Simulation summary

Q: What does r2SCAN meta-GGA give for SrGeN<sub>2</sub> [#122]?
A: The ⟨ε<sub>∞</sub>⟩ is 5.274, the n<sub>avg</sub> (long-wavelength limit, mean over directions) is 2.297 and the optical birefringence (extraordinary minus ordinary) is -0.109.

Q: What does DFT (PBEsol) give for Cd<sub>3</sub>MgTe<sub>2</sub>SSe [#6] (remark: doubtful)?
A: The ⟨ε<sub>∞</sub>⟩ is 7.081 and the n<sub>avg</sub> (long-wavelength limit, mean over directions) is 2.661.

Task: estimate the DFT-LDA result for Co<sub>4</sub>Nb<sub>3</sub>TaGe<sub>4</sub> [#215].
Answer: ⟨ε<sub>∞</sub>⟩ 21.59, n<sub>avg</sub> (long-wavelength limit, mean over directions) 4.646 and optical birefringence (extraordinary minus ordinary) 0.000

Task: estimate the r²SCAN+D3(BJ)-ATM result for Ti<sub>2</sub>LuYN<sub>2</sub>O<sub>4</sub> [#5].
Answer: ⟨ε<sub>∞</sub>⟩ 7.093 and n<sub>avg</sub> (long-wavelength limit, mean over directions) 2.663

Task: estimate the r2SCAN meta-GGA result for AuCs<sub>2</sub>As [#63] (+0.75% biaxial strain in the (001) plane) (remark: doubtful).
Answer: ⟨ε<sub>∞</sub>⟩ 6.326 and n<sub>avg</sub> (long-wavelength limit, mean over directions) 2.515

Task: estimate the r²SCAN+D4 result for Cd<sub>2</sub>Rb<sub>2</sub>OSe<sub>2</sub> [#12].
Answer: ⟨ε<sub>∞</sub>⟩ 4.528 and n<sub>avg</sub> (long-wavelength limit, mean over directions) 2.128

Task: estimate the SG4 result for SnTiZnMgO<sub>6</sub> [#146].
Answer: ⟨ε<sub>∞</sub>⟩ 4.814, n<sub>avg</sub> (long-wavelength limit, mean over directions) 2.194 and optical birefringence (extraordinary minus ordinary) -0.208

Task: estimate the DFT (PBEsol) result for Li2BiSbSe4 [P2/m] (remark: doubtful).
Answer: ⟨ε<sub>∞</sub>⟩ 13.70 and n<sub>avg</sub> (long-wavelength limit, mean over directions) 3.701

Q: What does r2SCAN meta-GGA give for RbScF2Br2 [P4/mmm]?
A: The ⟨ε<sub>∞</sub>⟩ is 2.830, the n<sub>avg</sub> (long-wavelength limit, mean over directions) is 1.682 and the optical birefringence (extraordinary minus ordinary) is 0.186.

Task: estimate the r²SCAN+D3(BJ) result for TiAs2O6Br2 [P-3].
Answer: ⟨ε<sub>∞</sub>⟩ 4.215, n<sub>avg</sub> (long-wavelength limit, mean over directions) 2.053 and optical birefringence (extraordinary minus ordinary) 0.030

Task: estimate the DFT (PBEsol) result for InZn<sub>3</sub>AgS<sub>5</sub> [#1] (remark: doubtful).
Answer: ⟨ε<sub>∞</sub>⟩ 6.728 and n<sub>avg</sub> (long-wavelength limit, mean over directions) 2.594
In the lab, InZn3AgS5 (hexagonal) shows a refractive index of 2.31 (at 1064 nm, in the basal plane).

Q: What does HLE16 give for Cs3KAg4O4 [P1]?
A: The ⟨ε<sub>∞</sub>⟩ is 2.643 and the n<sub>avg</sub> (long-wavelength limit, mean over directions) is 1.626.

Task: estimate the EV93 result for Cd₃AsClI₂ [No. 6] (remark: doubtful).
Answer: ⟨ε<sub>∞</sub>⟩ 5.038 and n<sub>avg</sub> (long-wavelength limit, mean over directions) 2.245

Q: What does DFT (PBEsol) give for Al<sub>2</sub>RbKO<sub>4</sub> [#82]?
A: The ⟨ε<sub>∞</sub>⟩ is 2.834, the n<sub>avg</sub> (long-wavelength limit, mean over directions) is 1.683 and the optical birefringence (extraordinary minus ordinary) is -0.009.

Task: estimate the DFT-LDA result for Li<sub>2</sub>O [#136].
Answer: ⟨ε<sub>∞</sub>⟩ 3.031, n<sub>avg</sub> (long-wavelength limit, mean over directions) 1.741 and optical birefringence (extraordinary minus ordinary) -0.139
Measurements on Li2O (Fm-3m) find an electronic permittivity of 2.68 (infrared reflectivity). Measurements on Li2O (cubic, Fm-3m) find a refractive index of 1.644 (at 589 nm, 298 K).

Q: What does DFT-LDA give for PbCsBr<sub>3</sub> [#140] (remark: doubtful)?
A: The ⟨ε<sub>∞</sub>⟩ is 4.607 and the n<sub>avg</sub> (long-wavelength limit, mean over directions) is 2.146.

Q: What does r2SCAN meta-GGA give for GaKGeSe<sub>2</sub>S<sub>2</sub> [#5]?
A: The ⟨ε<sub>∞</sub>⟩ is 4.898 and the n<sub>avg</sub> (long-wavelength limit, mean over directions) is 2.213.

Q: What does r²SCAN+D3(BJ)-ATM give for mazorite (Ba<sub>3</sub>P<sub>2</sub>O<sub>8</sub>)?
A: The ⟨ε<sub>∞</sub>⟩ is 3.111, the n<sub>avg</sub> (long-wavelength limit, mean over directions) is 1.764 and the optical birefringence (extraordinary minus ordinary) is -0.006.
Measurements on it find a refractive index of 1.514 (at 589 nm, least principal value).

Q: What does PBEsol+D3(BJ) give for BeBa<sub>2</sub>N<sub>2</sub> [#139] (remark: doubtful)?
A: The ⟨ε<sub>∞</sub>⟩ is 6.861 and the n<sub>avg</sub> (long-wavelength limit, mean over directions) is 2.619.

Task: estimate the r2SCAN meta-GGA result for AgLuFr<sub>2</sub>I<sub>5</sub>Br [#107].
Answer: ⟨ε<sub>∞</sub>⟩ 3.909, n<sub>avg</sub> (long-wavelength limit, mean over directions) 1.977 and optical birefringence (extraordinary minus ordinary) -0.046

Task: estimate the DFT (PBEsol) result for AlNaSeS [#5].
Answer: ⟨ε<sub>∞</sub>⟩ 4.704 and n<sub>avg</sub> (long-wavelength limit, mean over directions) 2.169

Task: estimate the DFT (PBEsol) result for AuGeP [#160] (remark: doubtful).
Answer: ⟨ε<sub>∞</sub>⟩ 13.92 and n<sub>avg</sub> (long-wavelength limit, mean over directions) 3.731

Task: estimate the r²SCAN+D3(BJ)-ATM result for Cs3RbLi2P2 [Pm] (-3% uniaxial strain along [100]).
Answer: ⟨ε<sub>∞</sub>⟩ 5.450 and n<sub>avg</sub> (long-wavelength limit, mean over directions) 2.334

Task: estimate the r²SCAN+D3(BJ) result for Mg2ZnCdTe4 [I-4].
Answer: ⟨ε<sub>∞</sub>⟩ 6.121, n<sub>avg</sub> (long-wavelength limit, mean over directions) 2.474 and optical birefringence (extraordinary minus ordinary) 0.012